Calculated properties

| compound | symmetry | case | experiment | theory | remark | result |
|---|---|---|---|---|---|---|
| TaW4Ti | Cmm2 | - | - | PBEsol+SOC | - | theoretical band gap 0.00 eV |
| tetragonal TaRhNi2 | I4/mmm | - | - | GGA-PBEsol | - | lowest optical phonon at the zone centre (negative if imaginary) 143.7 cm⁻¹ |
| GaAl6P6As | R3m | - | - | GFN1-xTB (tight binding) | - | volume 21.6 Å³ per atom |
| cubic PdCu4Sb | F-43m | shear strain of +1.12% between the [001] and [110] directions | - | r²SCAN | - | mean distance to the nearest neighbour 2.571 Å; shortest distance from Sb to its first shell of neighbours 2.858 Å; longest distance from Sb to its first shell of neighbours 3.016 Å |
| rock-salt hafnium(III) nitride | - | - | volume = 11.53 Å³/atom (diffraction) | LAK | - | volume 11.8 Å³ per atom |
| cubic La2InSi | Fm-3m | - | - | GGA-PBEsol | doubtful: the cell is unstable against strain in DFT | elastic constant C11 40.30 GPa; elastic constant C12 68.46 GPa; elastic constant C44 12.42 GPa |
| Ba2LuPO6 | Fm-3m | +1.6% biaxial strain in the (001) plane, other dimensions held | - | GGA-PBEsol | - | lowest optical phonon at the zone centre (negative if imaginary) 127.6 cm⁻¹; mean electronic relative permittivity 4.537; long-wavelength refractive index (mean over directions) 2.130; birefringence (extraordinary less ordinary index) -0.002 |
| tetragonal CsNaLiTaS4 | I-4 | at 4 GPa | - | MACE-MPA-0 (machine-learned potential) | - | volume 25.1 Å³ per atom |
| trigonal Nb3TiC2Ge2 | P3m1 | - | - | PET-OMat-S (machine-learned potential) | - | bulk modulus 185 GPa |
| monoclinic ordered PtTe0.25S0.75 | Pm | - | - | r2SCAN+rVV10 | - | density 10.29 g/cm³; mean distance to the nearest neighbour 2.352 Å; lattice constant a 6.574 Å; lattice constant b 3.643 Å; lattice constant c 7.141 Å; β of the conventional cell 108.6 ° |
| full-Heusler Co2MnGa | - | (111) biaxial strain, ε = -2% | Co2MnGa (Fm-3m): highest zone-centre phonon = 260 cm⁻¹ (film, room-temperature infrared reflectance and transmittance) | PET-OMat-S (machine-learned potential) | without LO-TO splitting | top optical phonon 287 cm⁻¹ |
| tetragonal BaAlSiF | P4/nmm | - | - | GGA-PBEsol | - | lowest optical phonon at the zone centre (negative if imaginary) 82.11 cm⁻¹ |
| tetragonal La6MnZnN2 | I4/mmm | (110) biaxial strain, ε = +2.4% | - | HSE | - | density of states within about 0.2 eV of the Fermi level 0.566 states/eV per atom; spin polarisation near the Fermi level -30.00 %; largest spin moment on one atom 4.883 μB |
| CdSnS2 | C2/m | -2.4% biaxial strain in the (001) plane | - | CHGNet 0.3.0 (machine-learned potential) | - | lowest optical phonon at the zone centre (negative if imaginary) -71.36 cm⁻¹ |
| AgFeSe2 | I-42d | on the lattice of AgFeS2 | - | AM05 | - | density of states within about 0.2 eV of the Fermi level 0.313 states/eV per atom; largest spin moment on one atom 2.893 μB |
| orthorhombic ordered BaZn2Al0.5Ga0.5In | Amm2 | - | - | PET-MAD-S 1.6 (machine-learned potential) | without LO-TO splitting | top optical phonon 219 cm⁻¹ |
| cubic CoGaSn | F-43m | - | - | PBEsol+DMFT | - | largest lasting moment of a d shell in the paramagnet 0.151 μB; largest instantaneous moment of a d shell 1.338 μB; mass enhancement of the quasiparticles 1.295 |
| cubic PtPb2 | Fm-3m | fixed PtIn2 cell | - | HSE | - | lowest optical phonon at the zone centre (negative if imaginary) 129.5 cm⁻¹ |
| monoclinic SnPbSi2O8 | P2/m | - | - | r²SCAN | - | volume 10.3 Å³ per atom |
| Mn2N | Pnnm | - | - | HSE | - | theoretical band gap 0.00 eV |
| cubic cesium sodium iron chloride | - | shear strain of +2.25% between the [001] and [110] directions | Cs2NaFeCl6 (Fm-3m): optical gap = 2.1 eV (roughly, at room temperature, by optical absorption and photoluminescence, on a single crystal) | B1WC | - | theoretical band gap 2.67 eV |
| tetragonal NaBaTeF | P4/nmm | - | - | r²SCAN | - | static permittivity 10.4 |
| tetragonal strontium gallium sulfide | I422 | - | - | r²SCAN | - | theoretical smallest direct gap 3.322 eV |
| α-stannous sulfide | - | (001) biaxial strain, ε = -1.5% | - | MACE-MPA-0 (machine-learned potential) | without LO-TO splitting | top optical phonon 279 cm⁻¹ |
| orthorhombic ordered AlP0.4As0.6 | Imm2 | - | - | OFR2 | - | theoretical smallest direct gap 1.564 eV |
| tetragonal ordered In0.75Ga0.25Bi | I-42m | - | - | PET-OMAD-S (machine-learned potential) | - | volume 36.3 Å³ per atom |
| monoclinic ordered Ga0.6In0.4P0.8Sb0.2 | Cm | - | - | SevenNet-0 (machine-learned potential) | without LO-TO splitting | top optical phonon 338 cm⁻¹ |
| tetragonal ordered Sr0.25Ba0.75S | P4/mmm | - | - | mBEEF | - | energy of formation -2.41 eV per atom |
| rhombohedral In4Al3P7 | R3m | - | - | PET-MAD-S 1.6 (machine-learned potential) | - | volume 23.4 Å³ per atom |
| ScCuOS | P4/nmm | - | - | DD-RSH-CAM | - | theoretical band gap 3.03 eV |
| tetragonal SrMg6In2 | P4/mmm | - | - | GGA-PBEsol | - | energy of formation -0.16 eV per atom |
| monoclinic copper germanium sulphide | Cc | - | band gap = 1.65 eV (powder, 295 K, quantum-efficiency edge) | TASK | - | theoretical smallest direct gap 0.739 eV |